Calculated properties

LDA run on HgGaAl4Se8 in F-43m finished: density of states within about 0.4 eV of the Fermi level = 0.141 states/eV per atom
PBEsol run on WReS2Te2 in P-6m2 finished: density of states within about 0.2 eV of the Fermi level = 0.381 states/eV per atom
WC run on MnCoNi2 in Pmmm, -1.5% uniaxial strain along [001] finished: net magnetic moment = 0.00 μB/atom
SevenNet-l3i5 (machine-learned potential) run on Lu2AlN3 in P-3m1, at 3 GPa finished: lowest optical phonon at the zone centre (negative if imaginary) = 93.70 cm⁻¹
PBEsol run on MgNi2O3 in P-3m1, -2% biaxial strain in the (0001) plane (remark: doubtful: the gap is so narrow that the bands may be inverted) finished: hole mass (harmonic mean over directions) = 1.273 m_e
SevenNet-l3i5 (machine-learned potential) run on Re2AlB2 in Cmmm finished: shear modulus (Hill average) = 73.47 GPa, Young's modulus (Hill average) = 193.8 GPa, Poisson's ratio (Hill average) = 0.319, longitudinal speed of sound in a polycrystal = 4.693 km/s, transverse speed of sound in a polycrystal = 2.418 km/s, elastic Debye temperature = 361.1 K
PBEsol run on ErZrC4 in Pmmm finished: volume = 10.2 Å³/atom
PBEsol run on In4Ga3As7 in R3m (remark: without LO-TO splitting) finished: highest zone-center phonon frequency = 258 cm-1
SCAN run on ZrN in P63/mmc finished: density of states within about 0.2 eV of the Fermi level = 0.264 states/eV per atom
PBE run on Li2LuCl5 in I4/m, -2.25% uniaxial strain along [110], other dimensions held finished: calculated band gap = 4.76 eV
PET-OMat-S (machine-learned potential) run on CoAlNi2 in R3m finished: shear modulus (Hill average) = 76.26 GPa, Young's modulus (Hill average) = 197.9 GPa, elastic constant C11 = 274.3 GPa, elastic constant C12 = 114.2 GPa, elastic constant C13 = 86.71 GPa, elastic constant C33 = 344.0 GPa
PBE run on K2Mn2O3 in P2_1/c, -0.75% biaxial strain in the (100) plane finished: volume = 16.5 Å³/atom
PET-OMAD-S (machine-learned potential) run on Rb2MgZnF6 in P4/mmm, +1.5% biaxial strain in the (001) plane finished: volume = 13.9 Å³/atom
PBE+D3 run on HgZn5S4Se2 in Cm, +1% biaxial strain in the (001) plane finished: mean electron effective mass = 0.13 m_e
r2SCAN run on Rh2O3(II)-type indium sesquioxide, +1% biaxial strain in the (001) plane finished: lattice constant a = 8.071 Å, lattice constant b = 5.582 Å, lattice constant c = 5.572 Å, density = 7.345 g/cm³, mean distance to the nearest neighbour = 2.150 Å, shortest distance from In to its first shell of neighbours = 2.139 Å; vs expt.: In2O3 (Pbcn): a = 7.929, b = 5.482, c = 5.59 Å (powder, on the paper's own axes); unstrained In2O3 (cubic, Ia-3): density = 7.18 g/cm³ (298 K)
PBEsol run on NaNbO2S in P4/mmm, at 5 GPa finished: lattice constant a = 3.879 Å, lattice constant c = 4.891 Å, density = 4.061 g/cm³, mean distance to the nearest neighbour = 2.201 Å, shortest distance from Na to its first shell of neighbours = 2.743 Å, longest distance from Na to its first shell of neighbours = 2.743 Å
PBE+U run on InCuS in Cmme finished: density of states at the Fermi level = 0.164 states/eV per atom
CHGNet 0.3.0 (machine-learned potential) run on cubic BaTiO3 in Pm-3m finished: volume = 13.2 Å³/atom; vs expt.: volume = 12.89 Å³/atom (diffraction)
PBEsol run on Sr2N in R-3m finished: density of states within about 0.2 eV of the Fermi level = 0.328 states/eV per atom, mean Fermi velocity = 4.583 10⁵ m/s
SevenNet-0 (machine-learned potential) run on Ge3Si2C in Imm2, +3% uniaxial strain along [001] (remark: doubtful: it relaxed to a cell whose proportions differ from the given one's by over 8%) finished: volume = 17.8 Å³/atom
PBEsol run on CaSrSn2O6 in P4/mmm finished: elastic constant C33 = 313.7 GPa, elastic constant C44 = 71.86 GPa, Poisson's ratio (Hill average) = 0.266, longitudinal speed of sound in a polycrystal = 6.912 km/s, transverse speed of sound in a polycrystal = 3.901 km/s, elastic Debye temperature = 546.4 K
PET-OMat-S (machine-learned potential) run on In2Ga2SeTe3 in Fmm2 finished: volume = 30.4 Å³/atom
PBEsol run on PbCuPF in P4/mmm finished: elastic Debye temperature = 262.5 K
HSE06 run on SnO2 (stannic oxide) in P3_221 finished: calculated band gap = 3.13 eV; vs expt.: SnO2 (phase not stated): band gap = 3.6 eV (macroscopic bulk)